Mn3O4 in I41/amd was studied in r2SCAN (remark: not the ground state), where its volume equals 11.3 Å³/atom. Measurements on it find a volume of 11.25 Å³/atom (295 K, diffraction).
CuPt-ordered CuGaS2 was studied in revPBE+D3(BJ), where its volume equals 16.8 Å³/atom. Experiment gives CuGaS2 (I-42d) a volume of 18.72 Å³/atom (diffraction).
Within PBEsol, ZrTiSi4 in C2/m (-1.6% biaxial strain in the (100) plane) is found to have a volume of 14.9 Å³/atom.
dolomite-type B2CaO6Sn (-0.5% biaxial strain in the (10-10) plane) was studied in PBE, where its energy relative to the unstrained cell equals 0.492 meV/atom and its mean in-plane stress, positive in tension equals -1.047 GPa.
Within PET-OMAD-S (machine-learned potential), Al8P7As in R3m (remark: without LO-TO splitting) is found to have a top optical phonon of 464 cm-1.
NbP2Ta in #6 was studied in PET-OMAD-S (machine-learned potential), where its lowest optical phonon at the zone centre (negative if imaginary) equals 18.41 cm⁻¹.
Within PBEsol, C2NbTa in #166 (at 3 GPa) (remark: without LO-TO splitting) is found to have a top optical phonon of 683 cm-1.
HfO4Zr in #115 was studied in LDA, where its energy of formation equals -3.96 eV/atom.
Mo5Se6Te4 in #156 was studied in HSE06 (remark: doubtful: the step to a band edge, which was taken from another method's bands, may not hold here), where its calculated band gap equals 0.00 eV.
Within PBEsol, HfTi3Se8 in Cmmm is found to have a net moment of 0.11 μB/atom.
Within MACE-MPA-0 (machine-learned potential), GeSn7 in #8 is found to have a volume of 33.9 Å³/atom.
As2Ga3Sb in #6 was studied in MACE-MPA-0+D3(BJ) (machine-learned potential), where its elastic Debye temperature equals 266.7 K.
Co2RhPt in P3m1 (on the lattice of Ru2RhPt) was studied in optB88-vdW, where its density of states within about 0.2 eV of the Fermi level equals 1.238 states/eV per atom, its spin polarisation near the Fermi level equals -36.12 % and its largest spin moment on one atom equals 1.948 μB.
β-Fe2O5P was studied in SevenNet-l3i5 (machine-learned potential), where its volume equals 11.6 Å³/atom. Measurements on it find a volume of 11.13 Å³/atom (17 K, diffraction).
Cd2MgSTe2 in #44 (+2% biaxial strain in the (100) plane) was studied in LDA, where its volume equals 29.5 Å³/atom.
BiNbTe4 in #11 was studied in vdW-DF-C09, where its density of states within about 0.4 eV of the Fermi level equals 0.667 states/eV per atom.